- Al5 As1 Sb4 (space group R3m): PET-OMAD-S (machine-learned potential) energy of formation -0.16 eV/atom
- Li1 Na1 Te2 (space group P63/mmc): PBEsol+D3(BJ) (remark: doubtful) density of states within about 0.2 eV of the Fermi level 0.061 states/eV per atom
- AgPb (space group Pm-3m): MACE-MPA-0 (machine-learned potential) shear modulus (Hill average) 4.22 GPa, Young's modulus (Hill average) 12.26 GPa, elastic constant C11 45.71 GPa, elastic constant C12 43.97 GPa, elastic constant C44 10.25 GPa, Poisson's ratio (Hill average) 0.454
- tetragonal zirconium trialuminide, (001) biaxial strain, ε = +3%: DFT (PBE) volume 18.3 Å³/atom; vs expt.: unstrained ZrAl3 (I4/mmm): volume = 17.28 Å³/atom (diffraction)
- 3R-niobium disulphide: DFT (r2SCAN) calculated band gap 0.00 eV; vs expt.: NbS2 (phase not stated): band gap = 0 eV (a metal, no gap)
- Al8 C3 Si3 (space group Cm), (001) biaxial strain, ε = +1%: PET-OMat-S (machine-learned potential) volume 16.2 Å³/atom
- TiTaGe2Si2 (space group F222): PW91 density of states within about 0.2 eV of the Fermi level 0.307 states/eV per atom
- Zr2Al3C4 (space group P63/mmc): DFT (PBE) lattice constant a 3.358 Å, lattice constant c 22.29 Å, density 4.752 g/cm³, mean distance to the nearest neighbour 2.117 Å; vs expt.: Zr2Al3C4 (P63/mmc): a = 3.34 Å (film, in-plane X-ray diffraction); Zr2Al3C4 (P63mc): density = 4.73 g/cm³ (ceramic)
- Al4NPAs2 (space group Cm), +3% biaxial strain in the (001) plane: MACE-MPA-0 (machine-learned potential) energy relative to the unstrained cell 11.00 meV/atom, mean in-plane stress, positive in tension 3.079 GPa
- Ir1 Pd1 Si4 Ti2 (space group Pm), (001) biaxial strain, ε = -3%: DFT (PBE) calculated band gap 0.00 eV
- MgS2 (space group R-3m): revPBE+D3(BJ) calculated band gap 0.97 eV
- MnSi2O5 (space group C2/c), spins ferromagnetic: DFT (PBEsol) lattice constant a 6.470 Å, lattice constant b 8.092 Å, lattice constant c 6.636 Å, density 4.040 g/cm³, mean distance to the nearest neighbour 1.709 Å, β of the conventional cell 115.3 °; vs expt.: MnSi2O5 (C2/c): a = 6.332, b = 8.161, c = 6.583 Å (single crystal, 293 K, single-crystal X-ray diffraction, on the paper's own axes)
- LaLuO3 (lanthanum lutetium oxide) (space group P3m1), under uniaxial strain of -0.8% in the [0001] direction: DFT (PBE) static permittivity 23.3; vs expt.: unstrained LaLuO3 (perovskite, Pnma): static permittivity = 22 (single crystal)
- CaPd5 (space group P6/mmm): DFT (PBEsol) volume 17.5 Å³/atom; vs expt.: volume = 16.15 Å³/atom (diffraction)
- h-BN-type magnesia, external pressure of 8 GPa: DFT (PBEsol) (remark: without LO-TO splitting) top optical phonon 573 cm-1; vs expt.: MgO (rocksalt, Fm-3m) at ambient pressure: highest zone-centre phonon = 396 cm⁻¹ (single crystal, 300 K, infrared spectroscopic ellipsometry)
- BN, sheet, +2% biaxial strain in its plane: rev-vdW-DF2 (remark: without LO-TO splitting) top optical phonon 1236 cm-1
- Ni1 Pd1 Pt1 Ru1 (space group Pmmm): optB86b-vdW energy of formation 0.13 eV/atom
- tellurium-I: DFT (r2SCAN) (remark: without LO-TO splitting) top optical phonon 142 cm-1; vs expt.: highest zone-centre phonon = 141.1 cm⁻¹ (hexagonal (trigonal) tellurium, Raman)
- Co1 Ge2 Ni3 Si2 (space group Pm): DFT (PBEsol) volume 12.4 Å³/atom
- C1 N1 Ta1 V1 (space group P3m1): DFT (PBEsol) density 10.84 g/cm³, mean distance to the nearest neighbour 2.128 Å, lattice constant a 2.884 Å, lattice constant c 5.483 Å, mean distance from the V site to its 6 nearest neighbours 2.108 Å
- MoIrCoNi (space group Pmmm), +1.5% shear strain between [100] and [001]: MACE-MPA-0 (machine-learned potential) energy relative to the unstrained cell 1.163 meV/atom, shear stress 1.923 GPa
- CaCoSi2O6 (space group C2/c), +1% uniaxial strain along [010]: rigid-ion Morse (force field) volume 11.4 Å³/atom; vs expt.: unstrained CaCoSi2O6 (C2/c): volume = 11.09 Å³/atom (diffraction)
- rock-salt SrO (space group Fm-3m): DFT (r2SCAN) hole mass (harmonic mean over directions) 0.887 m_e, melting point 2664 K; vs expt.: melting point = 2804 K (handbook value)
- Eu1 Ga1 Rh2 (space group P63/mmc): PBE+U largest spin moment on one atom 6.720 μB